Calculated properties

| Compound | Space group | System | Theory | Remark | Result | experiment |
|---|---|---|---|---|---|---|
| LiAlSi$_{2}$O$_{6}$ | C222, orthorhombic | - | WC | - | theoretical maximum bandgap in the neighbourhood of the Fermi energy 5.115 eV; theoretical gap between the highest occupied and lowest unoccupied levels 5.115 eV | - |
| Rb$_{2}$SrZn$_{2}$SeS$_{3}$ | Cm, monoclinic | - | r2SCAN | - | theoretical E$_{gap}$ 2.62 eV | - |
| Cd$_{2}$ZnHgSe$_{2}$Te$_{2}$ | Cm, monoclinic | - | PBEsol | - | theoretical density 6.320 g cm⁻³; average nearest-neighbour interatomic distance 2.630 Å; cell length a 28.86 Å; b lattice parameter 4.359 Å; c lattice constant 7.585 Å; conventional unit cell angle β 95.29 deg | - |
| Zr2PdAu | P4/mmm | Hg substituting for Au, 1 in 8 | PET-OMAD-S (machine-learned potential) | - | substitutional energy 0.60 eV | - |
| Mg-Au-Zn compound Mg$_{3}$Au$_{2}$Zn$_{4}$ | C2/m, monoclinic | - | PBEsol | - | DOS within ~0.4 eV of E$_{F}$ 0.302 states/eV per atom | - |
| Sc-Ga-Sn compound Sc$_{5}$Ga$_{2}$Sn | Fmmm, orthorhombic | neutral Sc$_\text{Ga}$, simulation box of 32 atoms | HSE06 | - | DOS within ~0.4 eV of E$_{F}$ 0.717 states/eV per atom | - |
| HfMnInS3 | Cmcm | neutral Mn vacancy, 36-atom cell, from the pure elements | r2SCAN | not the ground state | formation energy 0.06 eV | - |
| strontium tin oxide SrSn$_{2}$O$_{3}$ | Cmcm, orthorhombic | - | SCAN | - | harmonic mean of the directional hole effective masses 0.248 m₀ | - |
| indium gallium phosphide InGa$_{2}$P$_{3}$ | P2, monoclinic | neutral V$_\text{Ga}$ (site 2 of 3), 24-atom simulation cell, with respect to the elemental phases | HSE06 | doubtful: it includes the strain energy of another functional's geometry | formation energy 5.13 eV | - |
| Cr-Co-Pt compound CrCoPt$_{2}$ | P4/mmm, tetragonal | neutral Co$_\text{Pt}$, simulation box of 32 atoms | PBEsol | doubtful | average outward displacement of the defect's nearest neighbors -0.050 Å; maximum change in position of a host atom 0.058 Å | - |
| BaIrGeO$_{6}$ | P312, trigonal | (11$\bar{2}$0) slab, 7.7-Å-thick slab | HSE06 | not the ground state | theoretical E$_{gap}$ 1.43 eV | - |
| MoNi2Si3 | R3m | (11-20) surface, 7.5 Å film | r2SCAN | - | work function 4.70 eV | - |
| barium manganese germanide BaMn$_{2}$Ge$_{2}$ | I4/mmm, tetragonal | (100) slab, 8.1-Å-thick slab | PET-OMat-S (machine-learned potential) | - | surface energy σ 0.83 J/m2 | - |
| Y-Ir-Ni compound Y$_{2}$IrNi$_{3}$ | R$\bar{3}$m, rhombohedral | Co$_\text{Ir}$, 1 in every 4 substituted | MS-PBEl | doubtful: it includes the strain energy of another functional's geometry | substitutional energy 1.42 eV | - |
| silver fluoride AgF | P6$_{3}$/mmc, hexagonal | - | LDA | - | theoretical E$_{gap}$ 0.00 eV | AgF (Fm-3m): band gap 2.8 eV (4.8 K) |
| MnPd4Cu4 | - | (110) film, about 11 Å thick (on the ordered crystal's own axes), with Zn for the outermost Cu | r2SCAN | - | work function 4.64 eV | - |
| zirconium iron nickel silicide ZrFeNiSi$_{2}$ | I$\bar{4}$m2, tetragonal | (100) slab, 7.4-Å-thick slab | PBEsol | - | average nearest-neighbour interatomic distance 2.323 Å; distance between the top and bottom atomic planes of the slab 5.849 Å; shortest nearest-neighbor distance 2.189 Å | - |
| La-Sc-Pd-Ga compound LaScPd$_{2}$Ga$_{2}$ | P$\bar{3}$m1, trigonal | (10$\bar{1}$0) slab, 3.8-Å-thick slab | HSE06 | doubtful: it includes the strain energy of another functional's geometry | surface energy σ 1.49 J/m2 | - |
| Hg$_{6}$S$_{5}$Te | C2, monoclinic | Cl$_\text{S}$ (site 3 of 3), 1 in every 15 substituted | r2SCAN+D3(BJ) | doubtful: two programs disagree under rev-vdW-DF2 | theoretical gap between the highest occupied and lowest unoccupied levels 0.000 eV | - |
| In$_{3}$P$_{2}$As | Pmm2, orthorhombic | neutral V$_\text{P}$ (site 1 of 3), 24-atom simulation cell, with respect to the elemental phases | PBEsol | - | formation energy 2.30 eV | - |
| PdNi$_{7}$Ge$_{2}$Si$_{6}$ | Pm, monoclinic | - | r2SCAN | - | DOS within ~0.4 eV of E$_{F}$ 0.285 states/eV per atom | - |
| AlB2-type MgB$_{2}$ | - | Na$_\text{Mg}$, 1 in every 8 substituted | LDA | doubtful: it includes the strain energy of another functional's geometry | substitutional energy 1.42 eV | - |
| cobalt palladium nickel germanide CoPd$_{2}$NiGe$_{8}$ | C2, monoclinic | - | PET-OMat-S (machine-learned potential) | - | B$_{0}$ 106 GPa | - |
| WMoS$_{2}$Se$_{2}$ | - | As$_\text{S}$ (next to 2 Mo and 1 W) in a sheet, 1 in every 12 substituted | HSE06 | - | theoretical maximum bandgap in the neighbourhood of the Fermi energy 1.945 eV; theoretical gap between the highest occupied and lowest unoccupied levels 0.000 eV | - |
| LaYAgZn | P4mm | - | LDA | - | DOS within ~0.4 eV of E$_{F}$ 0.935 states/eV per atom | - |
| NaLiO2 | P63/mmc | (11-20) surface, 6.6 Å film | HSE06 | - | E$_{vac}$ − E$_{CBM}$ 0.83 eV | - |
| gallium aluminum arsenide Ga$_{4}$Al$_{3}$As$_{7}$ | R3, rhombohedral | - | AM05 | - | theoretical maximum bandgap in the neighbourhood of the Fermi energy 1.111 eV; theoretical gap between the highest occupied and lowest unoccupied levels 1.111 eV | - |
| Pd4AuCu | - | (110) film, about 12 Å thick, with Cd for the outermost Au | r2SCAN | - | work function 4.87 eV | - |
| Cs3RbHg2Sn2 | Pm | - | r2SCAN | - | cell length a 7.087 Å; b lattice parameter 7.208 Å; c lattice constant 7.535 Å | - |
| beryllium zinc selenide BeZnSe$_{2}$ | Pmc2$_{1}$, orthorhombic | (010) slab, 6.6-Å-thick slab | r2SCAN | - | E$_{vac}$ − E$_{CBM}$ 2.92 eV | - |
| V2TiMoO8 | Cmm2 | (010) surface, 9.9 Å film | HSE06 | doubtful: it includes the strain energy of another functional's geometry | surface energy σ 0.38 J/m2 | - |
| cesium lithium gallium oxide Cs$_{2}$Li$_{3}$GaO$_{4}$ | Ibam, orthorhombic | neutral V$_\text{Li}$ (site 1 of 2), 40-atom simulation cell, with respect to the elemental phases | HSE06 | doubtful: it includes the strain energy of another functional's geometry | formation energy 4.83 eV | - |